{"formula": "Ni₇Pt₂Pd₂", "sg": "No. 12", "xc": "EAM (force field)", "bulk modulus [GPa]": 177}
{"formula": "iron dibromide", "sg": "No. 12", "case": "keeping the MnBr₂ lattice", "xc": "rVV10", "⟨d_NN⟩ [Å]": 2.665, "average of the 6 shortest interatomic distances from the Fe site [Å]": 2.669}
{"formula": "Al₇Ni₂Nb₂Ta", "sg": "No. 8", "case": "[010] axis strained uniaxially by +1.5%", "xc": "PET-OMat-S (machine-learned potential)", "E_strained − E_unstrained [meV per atom]": 2.775, "uniaxial tensile stress (negative in compression) [GPa]": 3.696}
{"formula": "Al₂Cr₃MoC₂", "sg": "No. 156", "case": "under biaxial strain of +1% in the (10-10) plane", "xc": "BLYP", "computed VBM–CBM gap [eV]": 0.00}
{"formula": "Al₃CuNiPdZr₃", "sg": "No. 174", "xc": "r²SCAN+rVV10", "mean density of states in a window of roughly ±0.2 eV centred on E_F [states/eV per atom]": 0.536}
{"formula": "Al₂In₂PAs₃", "sg": "No. 65", "case": "pressure: 2 GPa", "xc": "LAK", "mean density of states in a window of roughly ±0.2 eV centred on E_F [states/eV per atom]": 0.427}
{"formula": "Co₅Ir", "sg": "No. 189", "case": "under +3.6% shear between [1-100] and [0001]", "xc": "DFT-PBEsol", "net magnetic moment μ [μ_B/atom]": 1.32}
{"formula": "Au2Cu3NiSn2", "sg": "Amm2", "xc": "DFT-r2SCAN", "lattice constant a [Å]": 4.262, "lattice parameter b [Å]": 5.746, "length of lattice vector c [Å]": 10.24, "calculated density [g cm⁻³]": 11.66, "⟨d_NN⟩ [Å]": 2.625}
{"formula": "GeSi13", "sg": "Cm", "case": "+0.8% uniaxial strain along [010]", "xc": "DFT-PBEsol", "volume [Å^3/atom]": 20.4}
{"formula": "ordered Hf₀.₅Zr₀.₅O₂", "sg": "No. 88", "case": "under biaxial strain of +0.5% in the (001) plane", "xc": "DFT-PBEsol", "total (electronic + ionic) dielectric constant": 65.3, "measured": "Hf0.5Zr0.5O2 (alloy): static permittivity 61 (10 nm film, 1 kHz, zero bias, oxygen-deficient (0.1 s ozone dose), mixed orthorhombic/tetragonal, small-signal capacitance)"}
{"formula": "YGe₂", "sg": "No. 141", "xc": "r²SCAN+SOC", "volume [Å^3/atom]": 21.6}
{"formula": "Co3Ni2Cu", "sg": "P4mm", "xc": "PET-OMat-S (machine-learned potential)", "single-crystal elastic constant C44 [GPa]": 124.5, "Poisson's ratio (Voigt–Reuss–Hill average)": 0.296, "speed of sound (longitudinal, polycrystalline) [km s⁻¹]": 5.702, "polycrystalline transverse sound velocity [km s⁻¹]": 3.067, "Debye temperature from elastic constants [K]": 458.5}
{"formula": "MoTiGe", "sg": "No. 62", "case": "[010] axis strained uniaxially by +2%", "xc": "DFT-r2SCAN", "volume [Å^3/atom]": 15.9}
{"formula": "orthorhombic inverse perovskite Sr₃SiO", "case": "under biaxial strain of +2.4% in the (001) plane, other dimensions fixed", "xc": "DFT-HSE06", "computed direct gap E_g,dir [eV]": 0.909, "measured": "Sr3SiO (Pnma): optical gap 0.84 eV (from a Tauc plot for a direct gap, at room temperature, by diffuse reflectance, on a pressed powder)"}
{"formula": "plutonium(III) hydride", "sg": "No. 194", "xc": "DFT-HSE06", "remark": "doubtful", "computed VBM–CBM gap [eV]": 0.77}
{"formula": "Cd₄Sn₄SeSTe₆", "sg": "No. 2", "case": "keeping the Sn₄Ge₄SeSTe₆ lattice", "xc": "WC", "mean density of states in a window of roughly ±0.4 eV centred on E_F [states/eV per atom]": 0.185}